compound, space group, system, observed, functional, remark, result
diamond-cubic germanium, -, "(311) facet, 7.0 Å film, hydrogen-capped", -, DFT (PBE), -, z_max − z_min of the non-H nuclei in the slab 5.545 Å; minimum interatomic distance excluding H atoms 2.464 Å
NbP, P-6m2, "(11-20) surface, 8.3 Å film", -, PET-MAD-S 1.6 (machine-learned potential), -, surface energy γ 2.50 J m-2
Zn3CdS3Se, "P3m1, #156", "Al dopant on a Zn site (AlZn) (next to 4 S), under +3% of biaxial strain in the (0001) plane (on the ordered crystal's own axes), 1 in 12", -, DFT (PBEsol), -, cell parameter a 4.026 Å; lattice parameter c 12.72 Å; average distance from the dopant site to its 4 nearest neighbors 2.343 Å; relative change in mean atomic volume 0.528 %
Ta3CN2, "Pmm2, #25", "neutral Ta vacancy (VTa) (site 1 of 4), 24-atom cell", -, r2SCAN meta-GGA, -, average outward breathing displacement of the defect's nearest neighbours 0.160 Å; largest displacement magnitude among host-lattice atoms 0.270 Å
CSi7, "Cm, #8", "(010) facet, 9.1 Å film", -, DFT (PBEsol), -, D(E) averaged from about 0.2 eV below to about 0.2 eV above EF 0.290 states/eV per atom
Sn2SSe, "Pmn2_1, #31", "(100) facet, 6.2 Å film", -, DFT (PBEsol), -, electron affinity χ 4.36 eV
α-gallium sesquioxide, -, -, "band gap 5.1 eV (α, corundum)", PBE+D3(BJ), -, calculated energy band gap 2.36 eV
rock-salt tin monophosphide, -, -, -, DFT (PBE), -, V/N 21.8 Å^3/atom
Al3ScN4, "P3m1, #156", "(11-20) facet, 8.0 Å film", -, HSE06 hybrid DFT, -, calculated direct band gap 3.572 eV
wurtzite CdTe, P63mc, "(10-10) surface, 11.9 Å film", -, DFT (PBEsol), -, ⟨dNN⟩ 2.768 Å; geometric slab thickness excluding atomic radii 9.828 Å; shortest nearest-neighbor distance 2.703 Å
nickelous bromide, -, "S dopant on a Br site (SBr) in a sheet, 1 in 24", -, r2SCAN+rVV10, -, M_tot per cell 23 μB; maximum atom-resolved spin moment 1.531 μB
wurtzite gallium monophosphide, "P6_3mc, #186", "(10-10) facet, 10.0 Å film", "GaP (F-43m): surface energy 2.6 J/m² (single crystal, (100) face, indentation bend fracture)", r2SCAN meta-GGA, -, surface energy γ 0.78 J m-2
t-barium tin tetrafluoride, -, "two-dimensional structure, 1 layer", -, PBE+D3(BJ), -, calculated energy band gap 4.16 eV
AlSc5N6, "P2/m, #10", "C dopant on a N site (CN) (site 2 of 4), 1 in 12", -, MACE-MPA-0+D3(BJ) (machine-learned potential), -, substitution energy E_sub 3.85 eV
Cs4F2ICl, "P4/m, #83", -, -, DFT (PBEsol), -, average ε∞ 2.798; long-wavelength index of refraction (isotropic average) 1.673; birefringence n∥ − n⊥ relative to the optic axis 0.056
Cu5Ni, "C2/m, #12", "(010) facet, 3.8 Å film", -, MEAM (force field), -, surface energy γ 1.40 J m-2
CuLi2TeS3I, "Cm, #8", -, -, SevenNet-0 (machine-learned potential), -, V/N 24.3 Å^3/atom
zinc-blende GaAs, F-43m, "(110) surface, 10.2 Å film", "surface energy 0.73 J/m² (single crystal, (110) face, indentation bend fracture)", r2SCAN meta-GGA, doubtful: it includes the strain energy of another functional's geometry, surface energy γ 0.72 J m-2
Mo2S3Se, "Pm, #6", "two-dimensional structure, 1 layer", "Mo2S3Se (alloy, P63/mmc): optical gap 1.79 eV (1 layer, photoluminescence)", LDA+SOC, -, calculated energy band gap 1.52 eV
molybdenum mononitride, "P6_3/mmc, #194", "neutral Mo vacancy (VMo) (site 1 of 2), 32-atom cell", -, LAK, -, D(E) averaged from about 0.4 eV below to about 0.4 eV above EF 0.369 states/eV per atom
Na2PtO2, Immm, under -1.2% of biaxial strain in the (001) plane, "Na2PtO2 (Immm): a = 3.119, b = 4.585, c = 9.588 Å (diffraction, on the paper's own axes)", DFT (PBE), -, cell parameter a 3.136 Å; unit-cell parameter b 4.587 Å; lattice parameter c 9.669 Å
cuprostibite (dicopper antimonide), -, "Pb dopant on a Sb site (PbSb), 1 in 8", -, r2SCAN meta-GGA, -, D(E) averaged from about 0.4 eV below to about 0.4 eV above EF 0.286 states/eV per atom
SrBaF4, "R-3m, #166", "(11-20) facet, 6.5 Å film", -, DFT (PBE), -, ⟨dNN⟩ 2.517 Å; geometric slab thickness excluding atomic radii 4.314 Å; shortest nearest-neighbor distance 2.435 Å
AgNO2, Imm2, "sheet, 1 layer", -, r2SCAN+D3(BJ), -, ⟨dNN⟩ 1.469 Å; z_max − z_min of the atomic positions 2.136 Å; cell parameter a 3.089 Å; unit-cell parameter b 4.870 Å
indium metal, "I4/mmm, #139", "(100) facet, 13.4 Å film", In (I4/mmm): work function 4.12 eV, DFT (PBEsol), -, workfunction 3.99 eV
SiGe, "P3m1, #156", "(11-20) facet, 6.0 Å film, hydrogen-capped", "Si0.5Ge0.5 (alloy, amorphous): optical gap 1.43 eV (film, hydrogenated a-Si,Ge:H, about 50 at.% Ge, magnetron sputtered, Tauc plot)", r2SCAN meta-GGA, -, calculated energy band gap 1.75 eV
cubic BaSnO3, Pm-3m, "V substituting for Sn, 25% V", "undoped BaSnO3 (cubic perovskite, Pm-3m): band gap 3.17 eV (single crystal, 5 K, optical absorption)", SCAN, -, calculated largest gap near EF 2.118 eV; calculated electronic gap between occupied and empty levels 0.000 eV
vacancy-ordered double perovskite cesium hexabromostannate(IV), -, -, -, HSE06@PBE, -, calculated direct band gap 2.470 eV
lanthanum ditelluride, "Pma2, #28", "(100) facet, 20.3 Å film", -, DFT (PBEsol), -, surface energy γ 0.68 J m-2
BaCaZrTiO6, F-43m, -, -, r2SCAN meta-GGA, -, V/N 13.2 Å^3/atom
3R-tungsten(IV) sulfide, "R3m, #160", "two-dimensional structure, 4 layers", -, HSE06@PBE, doubtful, electron affinity χ 3.58 eV
MoTaS3Se, "P3m1, #156", "neutral S vacancy (VS) (site 2 of 3), 24-atom cell, from the pure elements", -, PBE+D3(BJ), -, formation energy 3.54 eV